DFT-r2SCAN predicts that YSc2In2N5 [R3m] (+2.25% uniaxial strain along [0001]) has an average lateral strain of -0.413 %.
DFT-HSE06 predicts that orthorhombic Cs2PdS2 [Cmc21, orthorhombic] (-3.6% (100) biaxial strain) has a calculated Eg of 2.21 eV.
LDA (VWN) gives La3Ag2NiSn3 [P-62m] an electronic density of states near the Fermi level (within about 0.2 eV) of 0.731 states/eV per atom.
MACE-MPA-0+D3(BJ) (machine-learned potential) gives rhombohedral InScZnO4 [R3m, rhombohedral] a mean atomic volume of 12.8 Å^3/atom.
DFT (LDA) predicts that cubic TiTaFeCo [F-43m, cubic] has a mean atomic volume of 12.9 Å^3/atom.
r²SCAN+rVV10 predicts that tetragonal BaZrN2 [P4/nmm, tetragonal] (-1.5% uniaxial deformation along [001]) has a mean atomic volume of 18.0 Å^3/atom.
rev-vdW-DF2 predicts that trigonal WMo2Se4Te2 [P3m1, trigonal] (+3.6% uniaxial deformation along [11-20]) has a calculated Eg of 0.36 eV.
DFT-r2SCAN predicts that orthorhombic CuBiO2 [Pma2, orthorhombic] has a mean atomic volume of 16.6 Å^3/atom.
DFT-HSE06 predicts that tetragonal RaCr2Bi2 [I4/mmm, tetragonal] ((110)-plane biaxial strain: +2%, cell clamped out of plane) has an electronic density of states near the Fermi level (within about 0.2 eV) of 0.340 states/eV per atom and a maximum site-projected spin moment of 3.965 μB.
DFT-r2SCAN predicts that cubic TlF [Fm-3m, cubic] has a lattice constant a of 5.560 Å, a crystal density of 8.633 g/cm³ and a mean nearest-neighbour (NN) spacing of 2.780 Å. In experiments on TlF (Pbcm), the density is 8.23 g/cm³ (277 K).
DFT-r2SCAN predicts that tetragonal GdMn2Si2 [I4/mmm, tetragonal] has a net magnetization of 2.37 μB/atom. Experiment gives it a saturation moment per atom of 0.9 μB (tetragonal ThCr2Si2-type, 5 K, vibrating sample magnetometry).
DFT-HSE06 predicts that Ag4Sn [R-3m] has a ΔEf of 0.07 eV atom⁻¹.